Computed values

At the r²SCAN level, CsTi2Cu2As3 (space group P-4m2) shows an E_form of -0.59 eV/atom.

According to DD-r2SCANH with spin-orbit coupling, monoclinic HgCaOBr2 (space group P21/m, monoclinic) has a lowest direct band-to-band transition energy minus band gap in DD-r2SCANH of 0.00 eV.

At the r2SCAN+rVV10 level, orthorhombic AlSI (space group Pca21, orthorhombic) shows a net spin moment of 0.00 Bohr magnetons per atom.

At the r2SCAN+rVV10 level, TlTa2Te4 (space group R-3m) shows a mass per unit volume of 8.86 g cm⁻³, an energy above the lowest-energy combination of other phases of 71 meV atom⁻¹, an E_coh of 4.49 eV/atom and a density of states at the Fermi energy of 0.59 per eV per atom.

At the PBE0 level, Ba3LuSb2O9 (space group Immm) shows a net spin moment of 0.00 Bohr magnetons per atom.

According to r²SCAN, BaSr3As2 (space group P-3m1) has a mean atomic volume of 47.6 Å³/atom.

Experiment gives Li3BN2 (P42/mnm) a volume of 9.45 Å³/atom (diffraction). At the r2SCAN+rVV10 level, tetragonal Li3BN2 (space group I4/mmm, tetragonal) shows a mean atomic volume of 9.9 Å³/atom.

According to r2SCAN+rVV10, tetragonal MgAgCsTe2 (space group I-4m2, tetragonal) has an E_form of -0.94 eV/atom.

At the PBEsol level, Ni3ZnGaGe (space group P-6m2) shows an intrinsic resistivity at 300 K of 7.6 μΩ·cm.

According to PBEsol, orthorhombic VFeTlS4 (space group I222, orthorhombic) has an E_form of -0.56 eV/atom.

At the r²SCAN level, monoclinic AlLi3F6 (space group C2/m, monoclinic) shows a mass per unit volume of 2.71 g cm⁻³, an energy above the lowest-energy combination of other phases of 63 meV atom⁻¹ and an E_coh of 4.77 eV/atom.

According to r²SCAN, orthorhombic AuBaH (space group Cmcm, orthorhombic) has a net spin moment of 0.00 Bohr magnetons per atom.

At the phonons alone in PBEsol, at 300 K level, cubic CdZr3N (space group Pm-3m, cubic) shows an electron mean free path λ (300 K) of 4.0 nm.

At the r²SCAN level, KGaAs (space group P-6m2) shows a calculated band-gap energy of 0.00 eV.

According to PBE+D3, SbOF (space group P21/c) has an E_form of -1.78 eV/atom.

At the r²SCAN level, cubic Pt5Y (space group F-43m, cubic) shows a mass per unit volume of 16.96 g cm⁻³, an E_coh of 6.09 eV/atom and a density of states at the Fermi energy of 0.849 per eV per atom.